DFT results

Ba₃Ga₃SiH (space group Imm2)
functional: r²SCAN+rVV10
E_form: -0.5 eV per atom

Eu2BeSiF2 (space group R3m)
functional: HSE
mass per unit volume: 5.61 g/cm³

AlOBr (space group Pmmn)
functional: r²SCAN+rVV10
average volume per atom: 16 A^3/atom

(010) CaAg surface (space group Cmcm)
functional: r²SCAN
surface formation energy: 0.6 J/m2

Ca₂CuNiN₂ (space group Pmmm)
functional: r²SCAN
net spin moment: 0.0 μ_B/atom

niobium-doped WS₂ with a dopant concentration of 10^18.5 cm⁻³, grown at 650 °C and anion share 0.3
functional: VASP (PBEsol)
remark: an upper limit
log10 of the number of compensating elementary charges per cm³: 12

HoNiC (space group P4₂/mmc)
functional: r²SCAN
remark: 4f levels left out
theoretical energy band gap: 0.0 eV

1T-NiTe2 (space group P-3m1), (0001) surface, no spin
functional: GGA-PBE
work function φ: 4.5 eV
measured: work function = 4.5 eV (single crystal, (0001) face, 300 K, low-energy cutoff in two-photon photoemission)

doped GaP (1e16 cm⁻³, 1.3 µm thick)
functional: VASP (PBE)
remark: an upper limit
common logarithm of the tunnelling current at the onset of breakdown: -20 A/cm²

2H-C (thickness 10 µm, doping 5E15 cm⁻³)
functional: Band-to-band tunnelling model with HSE06 gap and PBE momentum matrix elements
remark: an upper limit
common logarithm of the tunnelling current at the onset of breakdown: -20 A/cm²

AgCdSb₂O₇ (space group Imma)
functional: r²SCAN
mass per unit volume: 7.05 g/cm³
energy relative to the most stable decomposition products: 25 meV atom⁻¹
cohesive energy: 3.90 eV per atom

Ca₂AlTaO₆ (space group P2₁/c)
functional: r²SCAN
average volume per atom: 11 A^3/atom

CaCu5-type YCu₅
functional: r²SCAN
net spin moment: 0.0 μ_B/atom

RaIr₂Ge₂ (space group I4/mmm)
functional: r²SCAN+rVV10
average volume per atom: 22 A^3/atom

Pr₂YPt₂ (space group C2/m)
functional: r²SCAN
mass per unit volume: 9.47 g/cm³
energy relative to the most stable decomposition products: 33 meV atom⁻¹
D(E_F): 0.74 per eV per atom

YCuSe₂ (space group P2/m)
functional: r²SCAN+rVV10
mass per unit volume: 5.67 g/cm³
energy relative to the most stable decomposition products: 9 meV atom⁻¹
cohesive energy: 4.89 eV per atom
measured: YCuSe2 (trigonal, P-3): density = 5.57 g/cm³ (X-ray)

(110) LaPd₃Se₄ surface (space group Pm3̄n)
functional: r²SCAN+rVV10
surface formation energy: 0.8 J/m2

PbFCl-type NdOCl
functional: DFT-LDA
E_form: -3.4 eV per atom
measured: formation enthalpy = -1005.8 kJ/mol, or -3.4748 eV/atom (tetragonal, 298 K)

crystal of silicon grown at 1200 °C with gallium impurities at a density of 10^20 cm⁻³
functional: HSE (25% exact exchange in Si, 33% in Ge)
acceptor ionization energy E_A: 0.0513 eV

Mg–P pair in Ga₃₅In₁N₃₆
functional: HSE06 momentum matrix elements and transition energies
radiative electron-capture coefficient C_n: 0.838 10⁻¹³ cm³/s

RbCeO₂F (space group P4/mmm)
functional: r²SCAN+rVV10
mass per unit volume: 5.16 g/cm³
cohesive energy: 5.63 eV per atom

RbLiLa₂O₄ (space group R3m)
functional: r²SCAN
theoretical energy band gap: 3.9 eV

KCu₃S₂ (space group C2/m)
functional: r²SCAN
average volume per atom: 19 A^3/atom

AgNO3 (space group R-3c)
functional: HSE
theoretical energy band gap: 3.4 eV

Au/Ir(111)
functional: VASP (RPBE)
lowest ΔE for place exchange with the second layer: 1.45 eV
signed deviation of OH from the scaling relation: 0.18 eV
η(ORR): 0.789 V
U_diss: 1.58 V

(0001) GaAlS₃ surface (space group R3̄m)
functional: DD-RSH-CAM, with the vacuum from r²SCAN+rVV10
DD-RSH-CAM ionization potential: 8.18 eV
E_vac − E_CBM (DD-RSH-CAM): 4.96 eV

crystal of germanium grown at 700 °C with gallium impurities at a density of 10^17.2 cm⁻³
functional: VASP (PBEsol with hybrid band edges)
base-10 logarithm of the hole concentration per cm³: 17.18
log10 concentration at the solubility limit (at./cm³): 20.49

MAB phase Mo2AlB2 (space group Cmmm), (130) surface
functional: r²SCAN+rVV10
surface formation energy: 2.8 J/m2

ZrIr₃B₄ (space group P6₃/m)
functional: r²SCAN
E_form: -0.6 eV per atom

Cu2BeS2 (space group P41212)
functional: r²SCAN
average volume per atom: 16 A^3/atom

ZnTe grown in a hydrogen ambient (10^−1 bar, 500 °C, anion share 0.51) with As at a doping level of 10^18.2 cm⁻³ and given a post-growth anneal at 250 °C
functional: our DFT code (r²SCAN)
remark: an upper limit
log10 of the number of compensating elementary charges per cm³: 12

Sc2Pt2In (space group P4/mbm)
functional: r²SCAN
E_form: -1.1 eV per atom